According to PET-OMat-S (machine-learned potential), hexagonal SrMg3Cd2 (P6/mmm, hexagonal) has a cell volume per atom of 26.7 Å^3/atom.
At the r2SCAN level, Al2BAs3 (I-4m2) shows a cell volume per atom of 19.7 Å^3/atom.
At the LDA level, monoclinic YAlI4 (C2/m, monoclinic) shows a cell volume per atom of 36.8 Å^3/atom.
According to MACE-MPA-0 (machine-learned potential), rhombohedral PbSc2HfO6 (R3, rhombohedral) has a cell volume per atom of 13.4 Å^3/atom.
At the PBEsol level, rhombohedral In3GaP2Sb2 (R3m, rhombohedral) shows a cell volume per atom of 28.3 Å^3/atom.
At the LDA level, antiperovskite Lu3AlC shows a cell volume per atom of 20.0 Å^3/atom.
At the r2SCAN+rVV10+SOC level, tetragonal NiPtCu8 (P4/m, tetragonal) shows a cell volume per atom of 11.6 Å^3/atom.
At the r2SCAN+D3(BJ) level, Zr2SSe2Te (Cm) (-0.5% uniaxial strain along [010]) shows a cell volume per atom of 26.6 Å^3/atom.
According to GFN1-xTB (tight binding), orthorhombic SiC (Imm2, orthorhombic) has a cell volume per atom of 12.1 Å^3/atom. When SiC (R3m) is measured, the volume is 10.34 Å³/atom (diffraction).
According to r2SCAN+rVV10, RbMoF6 (R-3) has a cell volume per atom of 15.1 Å^3/atom.
According to MACE-MPA-0 (machine-learned potential), GeSiO4 (I-4) has a cell volume per atom of 16.3 Å^3/atom.
According to r2SCAN, hexagonal YAlCO (P63mc, hexagonal) has a cell volume per atom of 13.4 Å^3/atom.
According to HSE06, orthorhombic Ga2AlSbAs2 (C222, orthorhombic) has a cell volume per atom of 20.1 Å^3/atom.
At the r2SCAN+rVV10 level, orthorhombic VRh2 (Cmcm, orthorhombic) shows a cell volume per atom of 13.4 Å^3/atom.
At the SevenNet-0 (machine-learned potential) level, orthorhombic KLi2Sb (Amm2, orthorhombic) shows a cell volume per atom of 28.8 Å^3/atom.
According to WC, Li3Au (Fm-3m) has a cell volume per atom of 15.4 Å^3/atom. Experiment gives it a volume of 15.64 Å³/atom (diffraction).